CoSi (cobalt monosilicide) (P6$_3$/mmc) was studied in GGA-PBEsol, where its heat of formation equals 0.05 eV atom⁻¹. Experimentally, CoSi (P213) has a formation enthalpy of -100 kJ/mol, or -0.52 eV/atom (298 K).
Within GGA-PBE, NiO (Cmc21) is found to have a V/N of 10.9 Å³ per atom. Experimentally, NiO (Fm-3m) has a volume of 9.11 Å³/atom (diffraction).